Calculated properties

F2 Lu1 O6 Sc1 Se2 (Pm) / DFT-PBEsol (remark: without LO-TO splitting) / maximum zone-center phonon frequency (no LO-TO splitting): 850 cm-1
Br1 Cl5 Lu1 Na3 (P1) / PET-MAD-S 1.6 (machine-learned potential) / GH: 8.99 GPa / Hill Young's modulus EH: 23.66 GPa / VRH Poisson's ratio: 0.315 / longitudinal sound velocity vl (polycrystalline): 3.265 km s⁻¹ / isotropic aggregate VS: 1.696 km s⁻¹ / elastic Debye temperature θD: 189.3 K
Hg2 Se1 Te2 Zn1 (Imm2) / DFT-PBEsol / compression modulus: 48 GPa
Ni2 Pt7 (P-31m), at 5 GPa / MEAM (force field) (remark: without LO-TO splitting) / maximum zone-center phonon frequency (no LO-TO splitting): 212 cm-1
CrB-type TaB / DFT-HSE06 (remark: without LO-TO splitting) / maximum zone-center phonon frequency (no LO-TO splitting): 604 cm-1
Ga5 Pd1 Sc1 (P4/mmm) / WC / average volume per atom: 17 A^3/atom
wurtzite BP (P63mc), +2% uniaxial strain along [11-20] / PET-OMat-S+D3(BJ) (machine-learned potential) / average volume per atom: 12 A^3/atom [experiment: unstrained BP (F-43m): volume = 11.68 Å³/atom (diffraction)]
Al6 Cu2 Nb1 Ti3 (R3m) / DFT-HSE06 / heat of formation: -0.4 eV/atom
Al3 P1 Sb2 (P3m1) / DFT (LDA) / heat of formation: -0.3 eV/atom
TeO2 (Aea2) / RPA@r2SCAN / heat of formation: -0.7 eV/atom [experiment: TeO2 (P43212): formation enthalpy = -322.7 kJ/mol, or -1.115 eV/atom (298.15 K)]
Au2 Cs1 O4 Rb1 (Amm2) / AM05 (remark: without LO-TO splitting) / maximum zone-center phonon frequency (no LO-TO splitting): 585 cm-1
Be1 Bi1 Na1 (P63/mmc) / DFT-PBEsol / calculated energy band gap: 0.7 eV
B1 Co1 Pt1 Y2 (P4/mmm) / MS-PBEl / average volume per atom: 18 A^3/atom
Ga4 N3 P1 (P63mc) / DFT-r2SCAN / theoretical density: 5.487 g/cc / ⟨dNN⟩: 2.015 Å / lattice parameter along the a axis: 6.705 Å / c: 5.470 Å / average distance d_avg from N to the 4 nearest atoms: 1.990 Å / average distance d_avg from P to the 4 nearest atoms: 2.266 Å
FePSe (Pmn21) / DFT-PBEsol / lowest ω_opt(Γ) (< 0 if imaginary): 159.8 cm-1
Ba3La4O9 (R3) / DFT-PBEsol / heat of formation: -3.1 eV/atom
La2Sc3In2N7 (R3m), on the lattice of Y2Sc3In2N7 / DFT-PBEsol (remark: doubtful) / average high-frequency dielectric constant: 11.81 / mean long-wavelength refractive index: 3.437
As1 Mg2 Pd3 (R-3m) / DFT-r2SCAN / density of electronic states g(E) within roughly 0.2 eV on either side of the Fermi level: 0.487 states/eV per atom
As1 Hf2 Zr2 (P-3m1) / DFT-PBEsol / lowest ω_opt(Γ) (< 0 if imaginary): 63.30 cm-1
Hg4BeSe4Te (Imm2) / DFT-PBEsol / GH: 17.07 GPa / Hill Young's modulus EH: 46.25 GPa / VRH Poisson's ratio: 0.355 / longitudinal sound velocity vl (polycrystalline): 3.148 km s⁻¹ / isotropic aggregate VS: 1.494 km s⁻¹ / elastic Debye temperature θD: 166.3 K
As1 C1 Hf2 (R3m) / mBEEF / density of electronic states g(E) within roughly 0.2 eV on either side of the Fermi level: 0.555 states/eV per atom / mean carrier speed at the Fermi energy: 4.162 10⁵ m/s
CsHf2N3 (P-3m1) / vdW-DF-cx / heat of formation: -1.5 eV/atom
As2 Ca2 K1 Rb1 (P4mm) / evGW0@PBEsol / calculated smallest valence-to-conduction band gap at the same k-point: 2.395 eV
MoPtS2Se2 (P-6m2) / HSE06+D3(BJ) / calculated energy band gap: 0.0 eV
Be2 Hg1 S2 Se1 (R3m) / DFT-PBEsol / lowest ω_opt(Γ) (< 0 if imaginary): 34.16 cm-1
Al5 N2 P3 (Imm2) / DFT-r2SCAN / orientationally averaged effective hole mass (harmonic average): 0.461 m_0
Au4 Pd1 Sn1 (C2/m), +1.5% biaxial strain in the (010) plane / SevenNet-l3i5 (machine-learned potential) / lowest ω_opt(Γ) (< 0 if imaginary): 33.68 cm-1
MgLa2SiO6 (C2/m), on the lattice of MgLa2TiO6 / DFT-PBEsol (remark: without LO-TO splitting) / maximum zone-center phonon frequency (no LO-TO splitting): 662 cm-1
Mn1 Ni9 Pt2 (P-3m1) / DFT-PBEsol / calculated energy band gap: 0.0 eV
Al1 B3 Ga1 N5 (R3m) / PET-OMAD-S (machine-learned potential) / lowest ω_opt(Γ) (< 0 if imaginary): 153.4 cm-1
Al1 As1 Ga3 Sb3 (Pm) / DFT-HSE06 (remark: doubtful: it includes the strain energy of another functional's geometry) / energy of mixing ΔE_mix (reference states: Ga3AlAs4 and Ga3AlSb4, both in space group Pm): 33.81 meV/atom
MgGeF6 (Fm-3m), on the lattice of MgTiF6 / GW (G₀W₀@r2SCAN) / calculated energy band gap: 10.7 eV